TaV₃Ir₂Co₄ (Amm2, #38)
functional: DFT (r2SCAN)
mass density: 12.64 g/cc
nearest-neighbor distance averaged over all atoms: 2.374 angstrom
unit cell dimension a: 2.847 angstrom
b: 9.327 angstrom
unit-cell edge length c: 9.438 angstrom
average bond length from Ta to its 6 closest atoms: 2.519 angstrom

Sc₂CoP (Amm2, #38)
functional: vdW-DF3-opt2
calculated band-gap energy: 0.00 eV

YPd₇Si₂ (I4/mmm, #139), (100) surface plane, 8.0 Å film
functional: DFT (PBEsol)
surface energy: 1.70 J/m^2

Sc₃PdAl₃Si₂ (P6̄2m, #189), (101̄0) surface plane, 22.8 Å film
functional: DFT (PBEsol)
surface energy: 1.54 J/m^2

PbHfO₃ (R3̄, #148), (112̄0) surface plane, 5.6 Å film
functional: rev-vdW-DF2
E_vac − E_CBM: 2.68 eV

Ti₃Co₃Ge₂Si (P6̄2m, #189)
functional: DFT (PBEsol)
electronic density of states near the Fermi level (within about 0.4 eV): 0.797 states/eV per atom
spin polarisation in the vicinity of the Fermi level: 1.65 %
largest local magnetic moment (spin contribution): 0.090 μ_B

hexagonal perovskite RbCoCl₃ (P6₃/mmc, #194)
functional: HISS
largest local magnetic moment (spin contribution): 2.742 μ_B
observed: ordered moment = 3.19 μB (for Co, 1.5 K, neutron powder diffraction)

GaSBr (Pmn2₁, #31), aluminum-for-gallium substitution (AlGa), 1 in 8
functional: MS0
remark: doubtful: it includes the strain energy of another functional's geometry
ΔE_sub: -1.37 eV

Hf₂TaSe₄Te₂ (P3m1, #156), arsenic-for-tellurium substitution (AsTe) (next to 3 Hf), 1 in 8
functional: MS1
electronic density of states near the Fermi level (within about 0.4 eV): 0.331 states/eV per atom

Hf2RuSi2 (P4/mbm), (100) surface, 12.5 Å film
functional: TM
remark: doubtful: it includes the strain energy of another functional's geometry
surface energy: 2.79 J/m^2

Ti₅MoCu₂ (I4/mmm, #139)
functional: PET-MAD-S 1.6 (machine-learned potential)
volume: 15.3 Å3/atom

Y₆Cu₆Te₂Se (P6̄2m, #189)
functional: DFT (LDA)
remark: doubtful: it includes the strain energy of another functional's geometry
E_form: -0.72 eV/atom